DFT results

monoclinic ordered Sn0.5Ge0.25Si0.25O2 (space group P2) by r2SCAN+rVV10 (remark: doubtful) -> mh* (harmonic average over directions) 2.156 mₑ
CSi2O6 (space group C222) by PBE (remark: doubtful) -> mh* (harmonic average over directions) 2.507 mₑ
tetragonal manganese chromite (space group I4_1md) by PBE (remark: doubtful) -> mh* (harmonic average over directions) 3.642 mₑ
Mg6ZnO7 (space group R-3m), +1.2% biaxial strain in the (0001) plane by PBE -> mh* (harmonic average over directions) 2.244 mₑ, E(ε) − E(0) 2.898 meV atom⁻¹, mean in-plane normal stress in the tension-positive convention 4.212 GPa
orthorhombic lithium manganese phosphate (space group Pnma), -3% axial strain in the [001] direction by PBEsol (remark: not the ground state) -> mh* (harmonic average over directions) 3.141 mₑ, max. atomic spin moment ms 4.499 Bohr magnetons, E(ε) − E(0) 4.771 meV atom⁻¹, uniaxial tensile stress (negative in compression) -4.522 GPa; vs experiment: unstrained LiMnPO4 (Pnma): ordered moment 4.29 μB (for Mn)
monoclinic InGaAlSb3 (space group Cc) by PBE+D3(BJ) -> mh* (harmonic average over directions) 0.061 mₑ
trigonal ordered In0.5Sc0.5N (space group P3m1), in the unit cell of InGaN2 by PBE -> mh* (harmonic average over directions) 0.495 mₑ
monoclinic ordered In0.6Al0.2Ga0.2N (space group Cm) by PBEsol (remark: doubtful) -> mh* (harmonic average over directions) 0.169 mₑ
Zn2As2O7 (space group C2/m), -2% biaxial strain in the (010) plane by PBEsol (remark: doubtful) -> mh* (harmonic average over directions) 1.876 mₑ
monoclinic LaBiLu2O6 (space group Pm) by PBE -> mh* (harmonic average over directions) 1.783 mₑ
indium monosulfide, free-standing 2D crystal, uniaxial strain of -1.5% in the sheet plane, transverse to the shortest primitive vector by TPSS (remark: doubtful) -> mh* (harmonic average over directions) 4.267 mₑ
rhombohedral PbHgTe2 (space group R3m), (0001) in-plane biaxial strain of +3.6% by PBE+D3(BJ) -> mh* (harmonic average over directions) 0.393 mₑ, E(ε) − E(0) 14.24 meV atom⁻¹, mean in-plane normal stress in the tension-positive convention 1.641 GPa
monoclinic KScZn2F8 (space group Cm) by PBE -> mh* (harmonic average over directions) 5.942 mₑ
tetragonal Pb2ZrSnO6 (space group P4/mmm) by revPBE (remark: doubtful) -> mh* (harmonic average over directions) 1.721 mₑ
Sc2Pb2S5, sheet by PBEsol -> mh* (harmonic average over directions) 5.278 mₑ
monoclinic ordered W0.25Mo0.75S0.5Se1.5 (space group Cm), (100) in-plane biaxial strain of -1.5% by PBE+D3(BJ) -> mh* (harmonic average over directions) 1.075 mₑ, E(ε) − E(0) 6.602 meV atom⁻¹, mean in-plane normal stress in the tension-positive convention -3.759 GPa